First-principles data

PtIr3Sn4 (R3, no. 146) by PET-OMat-S (machine-learned potential) -> bulk modulus 141 GPa
wurtzite GaSb (P6_3mc, no. 186) by DFT (LDA) (remark: without LO-TO splitting) -> highest zone-center phonon frequency 229 cm-1; vs measured: GaSb (F-43m): highest zone-centre phonon 226 cm⁻¹ (by Raman scattering, on a bulk sample)
spinel CoCr2O4 by DFT (LDA) (remark: doubtful: the gap is so narrow that the bands may be crossed or inverted) -> theoretical band gap 0.0 eV; vs measured: band gap 2.5 eV (single crystal, 10 K, optical conductivity onset from reflectivity)
PbMg2I6 (R3m, no. 160), -1.6% uniaxial strain along [0001] by PBE+D3(BJ) -> mean transverse strain 0.255 %